First-principles data

According to r²SCAN, Cs2Bi2O5 in No. 1 ([100] axis strained uniaxially by -0.75%) (remark: doubtful: this method may have relaxed the cell to another structure than the given one) has a lowest optical phonon at the zone centre (negative if imaginary) of 47.14 cm⁻¹ and a mean electronic relative permittivity of 3.645. According to r²SCAN, Ba3InO5 in No. 140 has a density of states within about 0.4 eV of the Fermi level of 1.082 states/eV per atom and a highest zone-centre vibration of the computed cell of 600.4 cm⁻¹. At the HISS level, HfSe2 in No. 166 shows a calculated band gap of 1.37 eV. Experiment gives HfSe2 (P-3m1) a band gap of 1.0 eV (295 K, scanning tunnelling spectroscopy). According to PET-OMAD-S (machine-learned potential), ZrTaAu8 in No. 65 has a lowest optical phonon at the zone centre (negative if imaginary) of 61.96 cm⁻¹. According to r²SCAN, In3GaP3As in No. 38 (remark: without LO-TO splitting) has a highest zone-center phonon of 338 cm-1. According to PBEsol, Ba3PtAu2Sb3 in No. 155 (lattice parameters set to Ba3PtAu2As3 values) has a density of states within about 0.2 eV of the Fermi level of 0.201 states/eV per atom. According to PET-MAD-S 1.6 (machine-learned potential), PdPtGe2 in No. 31 has a shear modulus (Hill average) of 53.77 GPa, a Young's modulus (Hill average) of 141.8 GPa, a highest zone-centre vibration of the computed cell of 236.1 cm⁻¹, an energy of mixing from PtGe and PdGe in the Pnma structure of -18.90 meV/atom, a Poisson's ratio (Hill average) of 0.319 and a longitudinal speed of sound in a polycrystal of 4.213 km/s. According to HSE06, W7Ir in No. 200 (remark: doubtful) has a density of states within about 0.2 eV of the Fermi level of 0.713 states/eV per atom. At the rev-vdW-DF2 level, B2 RuAl in Pm-3m (-4.5% uniaxial strain along [111]) shows a calculated band gap of 0.00 eV. In experiments on unstrained RuAl (Pm-3m), the band gap is 0 eV (metallic, no gap). At the B3LYP level, Al3As2Sb in No. 156 (under 2 GPa) shows a calculated band gap of 1.71 eV. According to r²SCAN, TlBr2I in No. 194 has a lattice constant a of 5.250 Å, a lattice constant c of 16.64 Å, a density of 4.105 g/cm³ and a mean distance to the nearest neighbour of 2.882 Å. At the HISS level, BaMgGa3 in No. 119 shows a calculated band gap of 0.00 eV. At the PBEsol level, WGe in No. 198 (-4.5% strain along [111], no Poisson relaxation) shows a lowest optical phonon at the zone centre (negative if imaginary) of 96.77 cm⁻¹. According to r²SCAN, Ti2Ru3P2 in No. 160 has an electron effective mass of 0.74 m_e. According to PBEsol, BaCa3Pd in No. 221 has a resistivity times mean free path, ρλ (mean over directions) of 22.93 10⁻¹⁶ Ω m², a Poisson's ratio (Hill average) of 0.292, a longitudinal speed of sound in a polycrystal of 3.554 km/s, a transverse speed of sound in a polycrystal of 1.925 km/s and an elastic Debye temperature of 191.5 K. According to PBEsol, SrTiPt2In in No. 119 (lattice parameters set to SrTiPt2Al values) has a density of states within about 0.2 eV of the Fermi level of 0.987 states/eV per atom.